Ni3In7 (Im-3m): theory against experiment

Formation energy: calculated: r2SCAN -0.183 eV/atom | experiment: -176.9 kJ/mol, or -0.1833 eV/atom (formation enthalpy, 298.15 K, experimental value quoted from Schmid)
Lattice constant a: calculated: r2SCAN 9.182 Å | experiment: 9.18 Å (γ brass with voids, composition uncertain, 70-72 at.% In)